1. YbBi2O4I (P4/mmm): DFT (r2SCAN) lattice parameter along the a axis 3.900 Å, c 9.716 Å, density 8.787 g cm⁻³, avg. NN distance rNN 2.404 Å, Yb–neighbour distance averaged over the 8 closest atoms 2.383 Å [experiment: a = 3.875, c = 9.548 Å (diffraction)]
2. PNO (Cc), As substituting for N, 25% As: hybrid DFT (HSE06) lattice parameter along the a axis 6.832 Å, b lattice parameter 7.072 Å, c 4.634 Å, doped-site bond distance d_avg, averaged over the 2 nearest neighbours 2.182 Å, change in average atomic volume 11.66 %
3. Cd6S5Se (R3): hybrid DFT (HSE06) lattice parameter along the a axis 7.273 Å, c 20.48 Å
4. Nb2VCN2 (Pm), carbon-site boron (B_C) (site 1 of 2), substituted fraction x = 1/4: DFT (r2SCAN) lattice parameter along the a axis 5.879 Å, b lattice parameter 2.800 Å, c 7.736 Å, doped-site bond distance d_avg, averaged over the 6 nearest neighbours 2.215 Å, change in average atomic volume 0.968 %
5. MgHgZnS3 (P3m1), Ag substituting for Hg (site 2 of 2), 1 in 6: DFT (r2SCAN) lattice parameter along the a axis 3.968 Å, c 19.77 Å, doped-site bond distance d_avg, averaged over the 4 nearest neighbours 2.486 Å, change in average atomic volume -0.801 %
6. GaAl4N5 (I4/m): DFT (r2SCAN) lattice parameter along the a axis 6.449 Å, c 4.074 Å
7. MoSi2-type Ti2Pd, palladium-site tungsten (W_Pd), 11.1% W doping: DFT (r2SCAN) lattice parameter along the a axis 3.106 Å, c 9.904 Å, doped-site bond distance d_avg, averaged over the 8 nearest neighbours 2.706 Å, change in average atomic volume -0.061 %
8. Mg5ZnIn2 (C2/m): DFT (r2SCAN) lattice parameter along the a axis 6.259 Å, b lattice parameter 6.261 Å, c 9.266 Å
9. γ-Ti3O5 (C2/c): DFT (r2SCAN) lattice parameter along the a axis 10.09 Å, b lattice parameter 5.029 Å, c 7.200 Å [experiment: a = 10.115, b = 5.074, c = 7.182 Å (on the paper's own axes)]
10. In6WO12 (R-3): DFT (r2SCAN) lattice parameter along the a axis 9.537 Å, c 8.973 Å [experiment: a = 9.494, c = 8.952 Å]
11. β-GaSe, gallium-site vanadium, substituted fraction x = 1/16: r2SCAN+D3(BJ) lattice parameter along the a axis 3.764 Å, c 16.09 Å, doped-site bond distance d_avg, averaged over the 4 nearest neighbours 2.459 Å, change in average atomic volume 0.269 %
12. TaTi2SiC4 (P3m1): DFT (r2SCAN) lattice parameter along the a axis 3.284 Å, c 10.88 Å, density 5.768 g cm⁻³, avg. NN distance rNN 1.982 Å, minimum interatomic distance 1.877 Å